We ran MACE-MPA-0 (machine-learned potential) on the (001) facet of hafnium tantalum carbide (Hf2TaC3) (I4/mmm, tetragonal) (t_film = 20.6 Å) and found that its E_surf is 2.07 J/m^2. We ran r2SCAN meta-GGA on rock salt indium nitride (Fm-3m, cubic) and found that its average volume per atom is 12.6 Å³/atom. When InN (P63mc) is measured, the volume is 15.39 Å³/atom (diffraction). When Na3AsP2H18 (P-3m1, trigonal) is calculated with PET-OMat-S (machine-learned potential), the arithmetic mean of the Voigt and Reuss shear moduli is 6.73 GPa, the Hill-averaged Young's modulus is 17.81 GPa, the frequency of the highest optical mode at Γ in the computed cell is 1954 1/cm and the E_mix (ref. NaPH6 and NaAsH6, both R-3m) is -1.562 meV atom⁻¹. When the (11-20) facet of magnesium indium aluminum oxide (MgInAlO4) (R3m, rhombohedral) (t_film = 6.6 Å) is calculated with GGA-PBEsol, the calculated bandgap is 1.91 eV. When a 2D sheet of δ-gallium selenide (P63mc, hexagonal) (3L) is calculated with r2SCAN+D3(BJ), the ionization potential is 5.57 eV. Measurements on GaSe (P-6m2) find an ionisation energy of 5.4 eV (ultraviolet photoemission in ultrahigh vacuum). We ran GGA-PBEsol on α-zinc phosphide and found that its calculated max. energy gap near EF is 0.407 eV and its calculated HOMO-LUMO energy gap ΔEHL is 0.407 eV. Experimentally, it has a band gap of 1.5 eV (300 K, direct). When the (010) facet of sinoite (disilicon dinitride oxide) (t_film = 5.5 Å) is calculated with DFT-LDA, the average distance from each atom to its closest neighbor is 1.628 Å, the distance between the top and bottom atomic planes of the slab is 4.191 Å and the min. internuclear distance is 1.606 Å. We ran vdW-DF-C09 on the (100) facet of Mg2SnSiN4 (I-4, tetragonal) (t_film = 11.8 Å) (remark: doubtful: it includes the strain energy of another functional's geometry) and found that its E_surf is 3.05 J/m^2.